DFT results

Calculations on ThCuGa (P6$_3$/mmc, #194) with r²SCAN yield a mean atomic volume of 21 Å³ per atom.
With PBE, we obtain for chalcopyrite TlCuSe$_2$ a mean atomic volume of 27 Å³ per atom. In experiments on it, the volume is 24.81 Å³/atom (diffraction).
With r²SCAN, we obtain for K$_2$AgMgF$_6$ (P4/mmm, #123) a magnetic moment per atom of 0.0 μ_B/atom.
Calculations on Ni$_2$Mn$_3$O$_8$ (C2/m, #12) with r2SCAN+U yield a ΔH$_f$ of -1.6 eV/atom.
With r²SCAN, we obtain for Sc$_2$Co$_3$Si (P6$_3$/mmc, #194) (without spin polarization) a theoretical density of 6.14 g/cm^3, a cohesive energy per atom of 4.96 eV/atom and a DOS(E$_F$) of 0.72 per eV per atom.
Calculations on ZrCl$_3$ (Pnma, #62) with r2SCAN+D4 yield a maximum magnetic moment on an individual atom of 0.54 μ_B, a saturation magnetization of 0.00 T, an absolute DOS spin polarization at E$_F$ of 0.0 % and an energy of the lowest non-ferromagnetic order relative to the ferromagnetic state of -8 meV per magnetic atom.
Calculations on Dy5Tl4 (Cmce) with PBE yield a theoretical density of 10.32 g/cm^3, an energy relative to the most stable decomposition products of 27 meV atom⁻¹ and a DOS(E$_F$) of 0.69 per eV per atom.
Calculations on LiAs$_3$Se$_5$ (P-1, #2) with r²SCAN yield a magnetic moment per atom of 0.0 μ_B/atom.